formula  case  theory  atomic volume [A^3/atom]  observed
rock-salt indium antimonide  +1% uniaxial strain along [111]  DFT (PBEsol)  27.5  unstrained InSb (F-43m): volume = 34.12 Å³/atom (diffraction)